NaMnFeO₄ (space group Cmc2₁)
functional: r²SCAN+U
density: 4.73 g/cm³
energy above competing phases: 78 meV/atom

Li₂AgF₆ (space group P4₂/mnm), compare: mixture
functional: GGA-PBEsol
band gap in PBEsol: 0.45 eV

CsC₂N₃ (space group P1)
functional: r²SCAN+rVV10
shear modulus: 12 GPa
Young's modulus: 32 GPa

MoOCl₄ (space group P1̄)
functional: r²SCAN+rVV10
volume: 23.7 Å³ per atom

Li₂MgO₂ (space group P3̄m1)
functional: HSE06
calculated band gap: 6.82 eV

LiPbSbTe₃ (space group Cm)
functional: r²SCAN
density: 6.35 g/cm³
energy above competing phases: 30 meV/atom
cohesive energy: 2.78 eV/atom

Cs3FeF5 (space group C2/c)
functional: r²SCAN+U
net moment: 0.00 μB per atom

KMgP (space group P4/nmm)
functional: r²SCAN
density: 2.10 g/cm³
energy above competing phases: -167 meV/atom
cohesive energy: 2.79 eV/atom

Yb₅As₂Te (space group I4/mcm)
functional: GGA-PBE
volume: 27.0 Å³ per atom

Ru₄Pt₅Sb (space group Cmmm)
functional: r²SCAN
shear modulus: 79.3 GPa
Young's modulus: 215 GPa

BaSbS₂I (space group C2/c)
functional: GGA-PBE
volume: 33.6 Å³ per atom

LaCoO3 (space group P63mc)
functional: GGA-PBE
volume: 12.2 Å³ per atom
measured: LaCoO3 (Pm-3m): volume = 11.15 Å³/atom (diffraction)

K2CoH7 (space group Imm2)
functional: the learned potential PET-OMATPES
height above the crystal of the lowest other structure found, in a learned potential at its own relaxed structures: -28 meV per atom

AcPtAl (space group P4/nmm), compare: elements
functional: RPBE
volume in RPBE: 25.23 Å³ per atom
formation energy in RPBE: -0.948 eV per atom

Li₂O₂ (space group P6̄2m)
functional: derived from G0W0@HSE06
widening of HSE06's gap by G0W0: 2.42 eV

BaRh2BiSb (space group I4mm)
functional: r²SCAN
net moment: 0.00 μB per atom

ordered Ba₀.₅Sr₀.₅O (space group P6̄m2)
functional: r²SCAN
energy of formation: -2.80 eV per atom

RbSb₂O₅F (space group Cm)
functional: r²SCAN+rVV10
volume: 16.9 Å³ per atom

Na₃Y(CO₃)₃ (space group Ama2)
functional: HSE06
volume: 11.9 Å³ per atom
measured: volume = 11.75 Å³/atom (293 K, diffraction)

MgMn(CO₃)₂ (space group R3̄), start: r²SCAN
functional: DFT (r²SCAN)
band gap of the r2SCAN run from which G0W0 starts: 3.68 eV

Na2ZnSiS4 (space group I-4)
functional: r²SCAN+rVV10
energy of formation: -1.12 eV per atom

TaNi₆Al (space group Fm3̄m)
functional: r²SCAN
volume: 11.5 Å³ per atom

PSOF₇ (space group P1)
functional: r²SCAN+D4
net moment: 0.00 μB per atom

NiTaO₄ (space group P2/c)
functional: r²SCAN+U
net moment: 0.17 μB per atom